Within HSE06, a neutral F interstitial in Cd4SSeTe2 in Amm2 (32-atom cell) is found to have a theoretical widest gap near the Fermi level of 1.416 eV and a theoretical gap between filled and empty levels of 0.000 eV.

Within r2SCAN, Te substituting for Se (3-fold site) in Na2TaVSe4 in P-6m2 (1 in 16) (remark: doubtful: the moment doesn't fit the electron count, so bands are partly filled on this k-mesh) is found to have a theoretical widest gap near the Fermi level of 0.341 eV and a theoretical gap between filled and empty levels of 0.000 eV.

A neutral vacancy on the Br sublattice (V$_{\mathrm{Br}}$) in orthorhombic BrEuI in Pnma (24 atoms per supercell) was studied in HSE06 (remark: doubtful), where its theoretical widest gap near the Fermi level equals 1.812 eV.

Within DSH, a neutral O vacancy (site 2 of 4) in Al2TaNbO8 in C2 (24-atom cell) is found to have a theoretical widest gap near the Fermi level of 2.707 eV and a theoretical gap between filled and empty levels of 2.349 eV.

A neutral Sc-on-Te antisite defect (Sc$_{\mathrm{Te}}$) (next to 3 Cu and 2 Sc) in monoclinic CsCu$_2$Sc$_3$Te$_6$ in C2/m (36 atoms per supercell) was studied in HSE12s (remark: doubtful), where its theoretical widest gap near the Fermi level equals 0.328 eV and its net spin moment of the cell equals 3 μB.

Within HSE06, monoclinic Cd$_2$Hg$_2$S$_5$Zn in Cm is found to have a theoretical widest gap near the Fermi level of 1.445 eV and a theoretical gap between filled and empty levels of 1.445 eV.

A Se dopant on an O site (Se$_{\mathrm{O}}$) (site 3 of 5) in triclinic CaGe$_2$O$_5$ (10% Se doping) was studied in r2SCAN, where its theoretical widest gap near the Fermi level equals 2.440 eV and its theoretical gap between filled and empty levels equals 2.440 eV.

Within LDA, trigonal Al$_5$As$_2$GaP$_4$ in P3m1 is found to have a theoretical widest gap near the Fermi level of 1.094 eV and a theoretical gap between filled and empty levels of 1.094 eV.

orthorhombic As$_2$Ga$_5$InP$_4$ in C222 was studied in PBEsol, where its theoretical widest gap near the Fermi level equals 0.948 eV and its theoretical gap between filled and empty levels equals 0.948 eV.

Zn2PBr in I-42d was studied in HISS, where its theoretical widest gap near the Fermi level equals 3.278 eV and its theoretical gap between filled and empty levels equals 3.278 eV.

orthorhombic Ge$_2$SiSn in Pmc2$_1$ was studied in r2SCANh, where its theoretical widest gap near the Fermi level equals 0.507 eV and its theoretical gap between filled and empty levels equals 0.507 eV.

Within r2SCAN, Ca substituting for Mg in chalcopyrite MgSiAs2 in I-42d (1 in 16) is found to have a theoretical widest gap near the Fermi level of 1.506 eV and a theoretical gap between filled and empty levels of 1.506 eV. Experiment gives undoped MgSiAs2 (I-42d) a band gap of 1.83 eV.

Within rVV10, a Sn dopant on a Pb site (Sn$_{\mathrm{Pb}}$) in trigonal Br$_6$GePb$_2$ in P-31m (1-in-6 replacement) is found to have a theoretical widest gap near the Fermi level of 1.918 eV and a theoretical gap between filled and empty levels of 1.918 eV.

A Ta dopant on a Sc site (Ta$_{\mathrm{Sc}}$) (6-fold site) in rhombohedral scandium monoxide (ScO) in R-3m (12.5% Ta doping) was studied in HSE06, where its theoretical widest gap near the Fermi level equals 0.230 eV and its theoretical gap between filled and empty levels equals 0.230 eV.

A neutral vacancy on the Se sublattice (V$_{\mathrm{Se}}$) (site 3 of 7) in monoclinic MoSSe$_7$W$_3$ in Pm (24 atoms per supercell) was studied in DD-PBE0, where its theoretical widest gap near the Fermi level equals 1.022 eV and its theoretical gap between filled and empty levels equals 1.022 eV.

Within r2SCAN+rVV10, a F dopant on an O site (F$_{\mathrm{O}}$) (site 4 of 4) in orthorhombic CaO$_6$Sn$_2$Sr in Pmn2$_1$ (1-in-24 replacement) is found to have a theoretical widest gap near the Fermi level of 2.583 eV and a theoretical gap between filled and empty levels of 0.000 eV.